1. CdHgSTe [R3m]: Stillinger-Weber (force field) Voigt–Reuss–Hill shear modulus 20.71 GPa, Young's modulus (Voigt–Reuss–Hill average) 54.72 GPa, elastic constant C11 79.90 GPa, elastic constant C12 38.34 GPa, elastic constant C13 34.34 GPa, elastic constant C33 85.66 GPa
2. ZrTi2N3 [I4/mmm], neutral Ti vacancy, 30-atom cell: PBE average DOS within approximately ±0.4 eV of the Fermi level 0.308 states/eV per atom
3. Bi2Ga2InSb [P3m1], Pb_{Ga} (next to 4 Bi), 1 of 8 replaced: r2SCAN lattice parameter along the a axis 4.591 Å, unit-cell parameter c 11.24 Å, average distance from the dopant site to its 4 nearest neighbors 3.008 Å, volume change per atom 3.160 %
4. CdMgO3Zn [P3m1]: PBEsol (remark: doubtful) hole effective mass (harmonic mean over directions) 1.076 m₀
5. fluorite-type CoSi2 [Fm-3m], (111) surface, 15.3 Å film: PBE (remark: doubtful: it includes the strain energy of another functional's geometry) surface energy σ 1.43 J m-2
6. spinel Ge3N4, Ga_{Ge} (4-fold site), 1 of 12 replaced: PBEsol (remark: doubtful: it includes the strain energy of another functional's geometry) ΔE_sub 0.97 eV
7. AlF5K2 [P4/mmm], Hg_{Al}, 1 of 4 replaced: HSE06@PBE calculated largest spacing between adjacent energy levels near the Fermi level 4.399 eV, calculated E_LUMO − E_HOMO 2.156 eV, total magnetization of the cell 1 μB, largest local magnetic moment (spin contribution) 0.306 μB
8. Mo4GaS8 [F-43m], (001) surface, 14.5 Å film: r2SCAN+D3(BJ)-ATM (remark: doubtful) workfunction 5.12 eV
9. (11-20)-oriented LaN5Y4 surface [R-3m], 5.3 Å thick film: PBE workfunction 2.75 eV
10. (001)-oriented O5Ti3 surface [Cmcm], 5.0 Å thick film: r2SCAN calculated band gap 1.21 eV [expt.: bulk O5Ti3 (C2/m): band gap 0.14 eV]
11. CoCuSi2, (010)-oriented film, around 12 Å in thickness, indices relative to the ordered structure's axes, outermost Cu exchanged for Li: LDA average DOS within approximately ±0.2 eV of the Fermi level 0.429 states/eV per atom
12. La, (10-10) film, about 10 Å thick, with Y for the outermost La: PBE average DOS within approximately ±0.2 eV of the Fermi level 2.025 states/eV per atom
13. Al2PSb [Cm]: HSE06@PBE calculated band gap 1.50 eV
14. Ge3Si5 [P-43m], Sb_{Si} (next to 4 Si), 1 of 40 replaced: PET-OMat-S (machine-learned potential) ΔE_sub 0.74 eV
15. (11-20)-oriented Al2AsGaP2 surface [P3m1], 3.9 Å thick film: HSE06@PBE calculated lowest direct bandgap 2.866 eV
16. (100)-oriented SiSr surface [Cmcm], 4.7 Å thick film: LDA surface energy σ 0.98 J m-2
17. N6Nb3Ta2Zr [Pm]: rev-vdW-DF2 calculated band gap 0.00 eV
18. (11-20)-oriented theta-NTa surface, 10.2 Å thick film: WC workfunction 4.48 eV [expt.: NTa (phase not stated): work function 4.3 eV (film, approximate, gate metal)]
19. (100)-oriented Al2BiLaO6 surface [I-42m], 8.1 Å thick film: PBE valence band maximum below the vacuum level 5.95 eV
20. BeCl2 [P-3m1], sheet, 1 layer: optB88-vdW EA 1.92 eV
21. Co3Fe2Ni [Pmm2], (110) surface, 6.0 Å film: PBEsol nearest-neighbor distance averaged over all atoms 2.420 Å, slab thickness d between the centres of the outermost atoms 4.138 Å, minimum nearest-neighbour distance 2.389 Å
22. (110)-oriented zinc-blende GeSi surface, hydrogen-terminated film, 9.9 Å thick: r2SCANh valence band maximum below the vacuum level 4.94 eV
23. ClH2LiO [Cmcm]: SevenNet-0 (machine-learned potential) average volume per atom 11.5 Å3/atom [expt.: volume 11.10 Å³/atom (diffraction)]
24. C2HfSi [P3m1], Ga_{Si} (site 1 of 2), 1 of 18 replaced: LDA calculated largest spacing between adjacent energy levels near the Fermi level 1.058 eV, calculated E_LUMO − E_HOMO 0.000 eV
25. ScInO3 [R3c], Ga substituting for In, 1 in 8: PBEsol ΔE_sub -0.45 eV
26. Cd5HgS6 [Cm], (010) surface, 6.3 Å film: r2SCAN nearest-neighbor distance averaged over all atoms 2.492 Å, slab thickness d between the centres of the outermost atoms 4.527 Å, minimum nearest-neighbour distance 2.466 Å
27. (11-20)-oriented FeNi surface [R-3m], 5.0 Å thick film: LDA magnetic moment 1.78 Bohr magnetons per atom
28. GePt4Si [Cmmm], neutral Si_{Ge}, cell size N_atoms = 24: PBE average DOS within approximately ±0.4 eV of the Fermi level 0.278 states/eV per atom
29. Ru, (111)-oriented film, approx. thickness 13 Å, Ni instead of the outermost Ru: PBEsol average DOS within approximately ±0.2 eV of the Fermi level 1.479 states/eV per atom
30. MoSTe, neutral V_{S} in a sheet, biaxial strain ε∥ = +1%, cell size 36 atoms: HSE06 (remark: doubtful) EA 3.57 eV
31. antifluorite Rb2Se [Fm-3m], (110) surface, 11.5 Å film: r2SCAN valence band maximum below the vacuum level 3.44 eV
32. HfNb2O8Sr [Cm]: PBE (remark: doubtful: it includes the strain energy of another functional's geometry) ΔHf -2.92 eV atom⁻¹